{"compound": "elpasolite Cs2LiLaBr6", "space_group": "Fm-3m", "method": "G0W0 with spin-orbit coupling", "theoretical VBM–CBM gap [eV]": 6.69}
{"compound": "anatase TiO2", "space_group": "I41/amd", "expt.": "band gap 3.2 eV (anatase)", "method": "DFT-HSE06", "theoretical VBM–CBM gap [eV]": 3.64}
{"compound": "monoclinic KClO3", "expt.": "band gap 8.0 eV (reflection and photoemission yield spectra)", "method": "DFT-HSE06", "theoretical VBM–CBM gap [eV]": 7.13}
{"compound": "Re3Tc", "space_group": "Pm-3m", "method": "DFT-r2SCAN", "theoretical VBM–CBM gap [eV]": 0.00}
{"compound": "CaGa2As2", "space_group": "P63/mmc, No. 194", "method": "DFT-HSE06", "theoretical VBM–CBM gap [eV]": 0.50}
{"compound": "BaCa(BO3)F", "space_group": "P-62m, No. 189", "method": "DD-r2SCANH with spin-orbit coupling", "theoretical VBM–CBM gap [eV]": 6.63}
{"compound": "Cu5AuTa2Se8", "space_group": "P-42m, No. 111", "method": "DFT-HSE06", "theoretical VBM–CBM gap [eV]": 2.19}
{"compound": "Ca3La2Ge3O12", "space_group": "Ia-3d, No. 230", "method": "DFT-HSE06", "theoretical VBM–CBM gap [eV]": 4.78}
{"compound": "Cs2HgPdI6", "space_group": "I4/mmm", "method": "r2SCAN+rVV10", "theoretical VBM–CBM gap [eV]": 0.98}
{"compound": "CsHgBrCl2", "space_group": "P3221", "method": "DFT-HSE06", "theoretical VBM–CBM gap [eV]": 2.44}
{"compound": "NH3F", "space_group": "R-3m, No. 166", "method": "r2SCAN+D3", "theoretical VBM–CBM gap [eV]": 7.06}
{"compound": "Li4UO5", "space_group": "I4/m, No. 87", "method": "DD-r2SCANH with spin-orbit coupling", "theoretical VBM–CBM gap [eV]": 4.62}
{"compound": "Sr2AlNbO6", "space_group": "Fm-3m", "method": "DFT-HSE06", "theoretical VBM–CBM gap [eV]": 4.53}
{"compound": "Li3TaSe4", "space_group": "P-43m", "method": "DFT-HSE06", "theoretical VBM–CBM gap [eV]": 3.47}
{"compound": "AlBr3", "space_group": "C2/m, No. 12", "method": "DFT-HSE06", "theoretical VBM–CBM gap [eV]": 4.77}
{"compound": "pyroxene CaZnGe2O6", "method": "DD-r2SCANH with spin-orbit coupling", "theoretical VBM–CBM gap [eV]": 6.01}
{"compound": "CaPb2I6", "space_group": "P-31m, No. 162", "method": "DFT-HSE06", "theoretical VBM–CBM gap [eV]": 3.41}
{"compound": "LaC8", "space_group": "Fmmm, No. 69", "method": "DFT-r2SCAN", "theoretical VBM–CBM gap [eV]": 0.00}
{"compound": "Cu2InGaS4", "space_group": "I-4", "method": "DFT-HSE06", "theoretical VBM–CBM gap [eV]": 1.67}
{"compound": "NaBeH3", "space_group": "C2/m, No. 12", "method": "DFT-HSE06", "theoretical VBM–CBM gap [eV]": 5.51}
{"compound": "Ca3Ta4O12F2", "space_group": "R-3m", "method": "DFT-HSE06", "theoretical VBM–CBM gap [eV]": 5.11}
{"compound": "Ca2Pd2Ge", "space_group": "Fdd2", "method": "DFT-r2SCAN", "theoretical VBM–CBM gap [eV]": 0.00}
{"compound": "TiFeOsSi", "space_group": "P3m1, No. 156", "method": "DFT-r2SCAN", "theoretical VBM–CBM gap [eV]": 0.55}
{"compound": "Na2NiO2", "space_group": "Immm", "method": "DFT-HSE06", "theoretical VBM–CBM gap [eV]": 3.30}
{"compound": "chalcopyrite CuAlSe2", "expt.": "band gap 2.67 eV (chalcopyrite)", "method": "DFT-HSE06", "theoretical VBM–CBM gap [eV]": 2.28}
{"compound": "NaPb2SbTe4", "space_group": "C2/m, No. 12", "method": "DFT-r2SCAN", "theoretical VBM–CBM gap [eV]": 0.83}
{"compound": "CaSnSe2", "space_group": "R-3m, No. 166", "method": "DD-r2SCANH with spin-orbit coupling", "theoretical VBM–CBM gap [eV]": 1.62}
{"compound": "Hg3SnF6", "space_group": "P-1", "method": "DFT-HSE06", "theoretical VBM–CBM gap [eV]": 2.27}
{"compound": "LiBeAs", "space_group": "P4/nmm, No. 129", "method": "GW (G0W0@r2SCAN)", "theoretical VBM–CBM gap [eV]": 2.07}
{"compound": "AgAlSiTe4", "space_group": "Pc, No. 7", "method": "DFT-HSE06", "theoretical VBM–CBM gap [eV]": 1.92}
{"compound": "Ca2Ge2Bi", "space_group": "P4/mbm, No. 127", "method": "DFT-r2SCAN", "theoretical VBM–CBM gap [eV]": 0.00}
{"compound": "CuNbO2", "space_group": "P-6m2, No. 187", "method": "DFT-HSE06", "theoretical VBM–CBM gap [eV]": 1.29}